{"formula": "Mg2NbO3", "sg": "C2/m, no. 12", "case": "cell parameters taken from Mg2VO3", "xc": "HSE06", "remark": "doubtful: a missing or small moment may come from starting with too little spin, or none", "theoretical band gap [eV]": 0.00}
{"formula": "FrLuS2", "sg": "P63/mmc, no. 194", "case": "cell parameters taken from FrLuSe2", "xc": "r2SCAN", "theoretical band gap [eV]": 2.48}
{"formula": "Mg2ZnCo2O5", "sg": "Imm2, no. 44", "xc": "PBEsol+U", "volume [Å³ per atom]": 11.9}
{"formula": "zinc aluminate", "sg": "Imma, no. 74", "xc": "HSEsol", "theoretical smallest direct gap [eV]": 5.119}
{"formula": "TiMoP2", "sg": "P-3m1, no. 164", "xc": "SOGGA", "remark": "without LO-TO splitting", "highest zone-center phonon [cm⁻¹]": 427}
{"formula": "MgZn4Se5", "sg": "I-4m2, no. 119", "xc": "r2SCAN", "static dielectric constant": 8.9}
{"formula": "BeZn2CdSeTe3", "sg": "Pm, no. 6", "case": "at 4 GPa", "xc": "r2SCAN", "volume [Å³ per atom]": 25.3}
{"formula": "SrPbF6", "sg": "P312", "xc": "PBEsol", "lowest optical phonon at the zone centre (negative if imaginary) [cm⁻¹]": 54.83, "mean electronic relative permittivity": 2.228, "long-wavelength refractive index (mean over directions)": 1.493, "birefringence (extraordinary less ordinary index)": 0.032}
{"formula": "FePtNi10", "sg": "C2/m", "case": "-2.4% uniaxial strain along [010], other dimensions held", "xc": "MGGAC", "magnetic moment [μB per atom]": 0.90}
{"formula": "elemental gallium", "sg": "Cmcm, no. 63", "xc": "PET-OMat-S (machine-learned potential)", "remark": "doubtful: it relaxed to a cell whose proportions differ from the given one's by over 8%; without LO-TO splitting", "highest zone-center phonon [cm⁻¹]": 169, "measured": "Ga (Cmce): highest zone-centre phonon = 246 cm⁻¹ (Raman scattering)"}
{"formula": "Pb4SSe2Te", "sg": "P4/mmm, no. 123", "case": "-0.5% biaxial strain parallel to (001)", "xc": "r2SCAN", "remark": "without LO-TO splitting", "highest zone-center phonon [cm⁻¹]": 177}
{"formula": "InGa6Sb5As2", "sg": "R3m, no. 160", "xc": "PBEsol", "volume [Å³ per atom]": 27.6}
{"formula": "alpha-trigermanium tetranitride", "xc": "r2SCAN", "highest zone-centre vibration of the computed cell [cm⁻¹]": 899.9}
{"formula": "LaFeGe", "sg": "I41md, no. 109", "xc": "HSE06", "remark": "not the ground state", "largest spin moment on one atom [μB]": 3.345}
{"formula": "NbRuNiAl", "sg": "I-4m2, no. 119", "case": "at 8 GPa", "xc": "r2SCAN", "change in volume [%]": -3.411}
{"formula": "Na3PS4", "sg": "Pmn21", "xc": "r2SCAN+D3(BJ)-ATM", "theoretical band gap [eV]": 3.28, "measured": "Na3PS4 (P-421c): band gap = 4.05 eV (powder, UV-vis diffuse reflectance)"}
{"formula": "Co2GaAl", "sg": "Fm-3m", "xc": "r2SCAN", "elastic constant C44 [GPa]": 148.1, "Poisson's ratio (Hill average)": 0.272, "longitudinal speed of sound in a polycrystal [km/s]": 6.642, "transverse speed of sound in a polycrystal [km/s]": 3.717, "elastic Debye temperature [K]": 548.2}
{"formula": "AlB3N4", "sg": "P-43m, no. 215", "xc": "TM", "theoretical smallest direct gap [eV]": 3.572}
{"formula": "Y2CrN", "sg": "C2/m, no. 12", "xc": "LDA", "theoretical band gap [eV]": 0.00}
{"formula": "SrAuSi3", "sg": "I4mm, no. 107", "xc": "PBEsol", "density of states within about 0.2 eV of the Fermi level [states/eV per atom]": 0.250, "Drude plasma energy (mean over directions) [eV]": 5.049, "Drude plasma energy (in the basal plane) [eV]": 5.902, "resistivity times mean free path, ρλ (mean over directions) [10⁻¹⁶ Ω m²]": 18.35, "resistivity times mean free path, ρλ (in the basal plane) [10⁻¹⁶ Ω m²]": 13.83, "resistivity times mean free path, ρλ (along c) [10⁻¹⁶ Ω m²]": 52.97}
{"formula": "Y2VAu3", "sg": "R-3m, no. 166", "xc": "rMS-RPBEl", "magnetic moment [μB per atom]": 0.62}
{"formula": "Cs2NaAsCl6", "sg": "Fm-3m, no. 225", "xc": "LDA", "volume [Å³ per atom]": 26.6}
{"formula": "WGe", "sg": "P4/nmm", "xc": "vdW-DF3-opt2", "theoretical band gap [eV]": 0.00}
{"formula": "Cs2KMoCl6", "sg": "Fm-3m, no. 225", "xc": "OFR2", "largest spin moment on one atom [μB]": 2.420}
{"formula": "GaAl3N3As", "sg": "Pm, no. 6", "xc": "LDA", "density of states within about 0.2 eV of the Fermi level [states/eV per atom]": 0.072}
{"formula": "Cd3Zn4Te7", "sg": "R3m, no. 160", "xc": "LDA", "volume [Å³ per atom]": 29.9}
{"formula": "TaNb3C4", "sg": "Pm-3m", "xc": "MACE-MPA-0 (machine-learned potential)", "volume [Å³ per atom]": 11.4}
{"formula": "Sn2GeSi", "sg": "Cm, no. 8", "xc": "PET-MAD-S 1.6 (machine-learned potential)", "bulk modulus [GPa]": 58}
{"formula": "TiZn3", "sg": "P4/mmm, no. 123", "xc": "LDA", "remark": "doubtful", "mean Fermi velocity [10⁵ m/s]": 5.021}
{"formula": "Sc2MgSi2", "sg": "P4/mbm, no. 127", "case": "cell parameters taken from Sc2AlSi2", "xc": "r2SCAN", "mean distance to the nearest neighbour [Å]": 2.534, "mean distance from the Mg site to its 4 nearest neighbours [Å]": 2.608}
{"formula": "PbCd4TeSe4", "sg": "Cm", "xc": "r2SCAN", "density [g/cm³]": 5.731, "mean distance to the nearest neighbour [Å]": 2.697, "lattice constant b [Å]": 4.448, "lattice constant c [Å]": 6.395, "β of the conventional cell [°]": 102.6, "mean distance from Te to its 4 nearest neighbours [Å]": 2.831}
{"formula": "Fe2NiRu5", "sg": "I4/mmm, no. 139", "xc": "PET-OMat-S (machine-learned potential)", "bulk modulus [GPa]": 187}